NaCaAsO4 in Pnma, +4.5% biaxial strain in the (001) plane, other dimensions held | PET-OMat-S (machine-learned potential) | lowest zone-center optical phonon frequency (negative if imaginary): 74.07 cm-1
monoclinic hafnium titanium oxide HfTi3O8 in P2/m, No. 10, -1.5% biaxial strain in the (001) plane | DFT-PBE | hole effective mass m_h* harmonically averaged over directions: 2.911 m₀ | strain energy: 4.719 meV/atom | ⟨σ_∥⟩ (tension positive): -4.548 GPa
GaAl3O6 in R3, -3% uniaxial strain along [0001] | PBE0@PBE | calculated E_g: 6.99 eV; vs measured: GaAl3O6 (alloy, R-3c): band gap 7.88 eV (film, XPS energy-loss onset)
thallium gallium sulfide TlGaS2, free-standing 2D crystal, on the lattice of TlGaSe2 | DFT-PBEsol (remark: doubtful) | E_vac − E_CBM: 4.99 eV
LiNbO3-type SnMgO3, -3% uniaxial strain along [0001] | DFT-PBEsol | cell parameter a: 5.295 Å | unit-cell parameter c: 13.62 Å | crystallographic density D_x: 5.752 g/cm³ | mean nearest-neighbor separation: 2.034 Å | shortest O–X distance (X in the first shell): 2.034 Å | maximum first-shell O–neighbour separation r_max: 2.166 Å
W | DFT-PBE | V/N: 16.2 Å³/atom; vs measured: volume 15.85 Å³/atom (298 K, diffraction)
TiW2Se6 in R-3 | DFT (LDA) | E_f: -0.63 eV/atom
tetragonal TiSiO4 in I4_1md, No. 109, -0.75% biaxial strain in the (100) plane | DFT-PBE | conduction-band effective mass: 1.94 m₀
Li4Zn2PbSn in R-3m | DFT-PBE | crystallographic density D_x: 5.656 g/cm³ | mean nearest-neighbor separation: 2.805 Å | cell parameter a: 4.649 Å | unit-cell parameter c: 22.80 Å | mean bond length between the Zn site and its 14 nearest neighbours: 3.037 Å
orthorhombic vanadium molybdenum oxide VMoO5 in Amm2, No. 38 | DFT-PBE | electronic DOS in a window of about ±0.2 eV centered on the Fermi energy: 0.357 states/eV per atom | spin polarisation of the electronic states near the Fermi level: 59.21 % | largest on-site spin moment: 0.392 Bohr magnetons; vs measured: VMoO5 (P4/n): ordered moment 0.41 μB (for V, 2 K, neutron powder diffraction)
tetragonal Ni-Au-Mg compound NiAuMg2 in P4/mmm, No. 123 | optB86b-vdW | electronic DOS in a window of about ±0.2 eV centered on the Fermi energy: 0.453 states/eV per atom | Fermi-surface average of v_F: 6.787 10⁵ m/s
HgMnF4 in P-43m | revPBE | largest on-site spin moment: 4.463 Bohr magnetons
monoclinic hafnium sulfide HfS3 in P2_1/m, No. 11, -3% uniaxial strain along [001], other dimensions held | PBE+D3(BJ) | calculated direct band gap: 1.101 eV; vs measured: HfS3 (monoclinic ZrSe3-type, P21/m): smallest direct gap 2.3 eV (nanostructure, UV-vis-NIR absorption)
tetragonal hafnium tin oxide HfSnO4 in I4_1/a, No. 88 | optB86b-vdW (remark: doubtful) | hole effective mass m_h* harmonically averaged over directions: 2.185 m₀
BC2N in Pmm2, +4.5% uniaxial strain along [010], other dimensions held | DFT-PBE | strain energy: 29.47 meV/atom | tension-positive uniaxial stress: 33.80 GPa
hexagonal vanadium nickel silicide VNiSi in P-62m, No. 189 | vdW-DF-C09 (remark: not the ground state) | net magnetization: 0.20 Bohr magnetons per atom
hexagonal Nd-Au-Pb compound NdAuPb in P6_3mc, No. 186 | WC | electronic DOS in a window of about ±0.2 eV centered on the Fermi energy: 5.649 states/eV per atom | spin polarisation of the electronic states near the Fermi level: 94.68 % | largest on-site spin moment: 3.287 Bohr magnetons
orthorhombic lead hafnium tin oxide Pb2HfSnO6 in Pmm2, No. 25 | DFT-r2SCAN | V/N: 14.0 Å³/atom
tetragonal lead indium tantalum oxide Pb2InTaO6 in I4/m, No. 87 | DFT-r2SCAN | calculated direct band gap: 2.872 eV
tetragonal Mg2RbAsSe in I-4m2, No. 119 | DFT-PBEsol | calculated direct band gap: 0.796 eV
zinc-blende GaSb in F-43m | DFT (LDA) | bulk elastic modulus: 56 GPa; vs measured: bulk modulus 56.5 GPa
SnSiS2Se2, free-standing 2D crystal, +1.5% biaxial strain in its plane | DFT-r2SCAN | strain energy: 5.453 meV/atom | average in-plane stress σ_2D (+ tensile, − compressive): 1.565 N/m
orthorhombic tin oxide SnO in Pmn2_1, No. 31, +1% biaxial strain in the (010) plane, other dimensions held | PBE+D3(BJ) | calculated direct band gap: 1.951 eV; vs measured: unstrained SnO (P4/nmm): smallest direct gap 2.5 eV
tetragonal thallium copper manganese nitride TlCuMnN2 in P-4m2, No. 115 | DFT (LDA) | electronic DOS in a window of about ±0.2 eV centered on the Fermi energy: 0.631 states/eV per atom | spin polarisation of the electronic states near the Fermi level: 36.86 % | largest on-site spin moment: 1.517 Bohr magnetons